First-principles data

We ran HSE06@PBE on SrAl2HfO6 (P4/mmm) and found that its computed smallest direct gap is 4.669 eV. When trigonal BeCd3S2Se2 (P3m1, trigonal) ((11-20) in-plane biaxial strain of +1%, no out-of-plane cell relaxation) is calculated with PBE, the computed smallest direct gap is 0.860 eV. We ran revPBE on trigonal CaMg2Sb2 (P-3m1, trigonal) (+1% strain applied along the [11-20] axis) and found that its computed smallest direct gap is 1.393 eV. When 6H-ZnS (P63mc starting geometry (form 2)) is calculated with PBEsol, the computed smallest direct gap is 2.419 eV. Experimentally, it has a band gap of 3.84 eV (6H). We ran GW (G0W0 from PBE) on monoclinic ZrSnS4 (Pc, monoclinic) and found that its computed smallest direct gap is 1.117 eV. We ran PBEsol on rhombohedral Li2TaNbO6 (R-3, rhombohedral) ((0001)-plane biaxial strain: +3%) and found that its computed smallest direct gap is 2.752 eV. When hexagonal BN (P-6m2, hexagonal) is calculated with GW (G0W0 from PBE), the computed smallest direct gap is 5.909 eV. In experiments on BN (hexagonal (layered), P63/mmc), the smallest direct gap is 6.42 eV (film, 300 K, photocurrent excitation spectroscopy). When Cd4TeSe3 (P-43m) (on the lattice of Hg4TeSe3) is calculated with HSE06, the computed smallest direct gap is 1.400 eV. We ran revPBE+D3(BJ) on hexagonal Ga2SeS (P-6m2, hexagonal) (+1% strain applied along the [1-100] axis) and found that its computed smallest direct gap is 1.044 eV. When trigonal InGaN2 (P3m1, trigonal) (+0.5% strain applied along the [0001] axis) is calculated with PBE (remark: doubtful: the gap is so narrow that the bands may be crossed or inverted), the computed smallest direct gap is 0.103 eV. As measured, In0.5Ga0.5N (alloy, wurtzite, P63mc) has a band gap of 1.75 eV (film, 295 K, optical absorption). We ran GW (G0W0 from PBE) on cubic Mg3ZnO4 (Pm-3m, cubic) and found that its computed smallest direct gap is 5.509 eV. When Li3PO4 (Pnma) (-3% biaxial strain in the (001) plane) is calculated with HSE06@PBE, the computed smallest direct gap is 7.961 eV. When unstrained Li3PO4 (Pnma) is measured, the optical gap is 8.37 eV (single crystal, 78 K, optical absorption edge at K = 100 cm-1). When orthorhombic GeSi2O6 (C222, orthorhombic) (-1% strain applied along the [001] axis) is calculated with PBE0, the computed smallest direct gap is 7.494 eV. We ran optB88-vdW on CuBiNF (P3m1) and found that its computed smallest direct gap is 0.679 eV. When CuPt-ordered In2PAs ((10-10) in-plane biaxial strain of +3%, no out-of-plane cell relaxation) is calculated with r²SCAN (remark: doubtful: the gap is so narrow that the bands may be crossed or inverted), the computed smallest direct gap is 0.094 eV. We ran rSCAN on a sheet of ScSbSeTe2 and found that its computed smallest direct gap is 1.149 eV. We ran r²SCAN+rVV10 on trigonal Pb3ZrHf2O9 (P-3m1, trigonal) and found that its computed smallest direct gap is 2.872 eV. When tetragonal CdSnO2 (P4mm, tetragonal) is calculated with LDA, the computed smallest direct gap is 1.087 eV. When rutile-type SiO2 is calculated with PBE, the computed smallest direct gap is 5.666 eV. Experiment gives it an optical gap of 8.75 eV (single crystal, 290 K, optical absorption threshold). We ran r²SCAN+D3(BJ)-ATM on trigonal Al2AsSb (P3m1, trigonal) and found that its computed smallest direct gap is 1.032 eV. We ran HSE06 on tetragonal SnSi2 (I-4m2, tetragonal) and found that its computed smallest direct gap is 0.868 eV. When monoclinic Pb7SeTe6 (C2/m, monoclinic) ((001) in-plane biaxial strain of +1.6%, no out-of-plane cell relaxation) is calculated with PBE, the computed smallest direct gap is 0.552 eV. We ran GFN1-xTB (tight binding) on ZrTi3O8 (P-4m2) and found that its computed smallest direct gap is 1.664 eV. When SnS2 (I-42d) is calculated with GW (G0W0 from PBE), the computed smallest direct gap is 2.945 eV. In experiments on SnS2 (CdI2 type, P-3m1), the smallest direct gap is 2.88 eV (single crystal, forbidden direct transitions, optical absorption).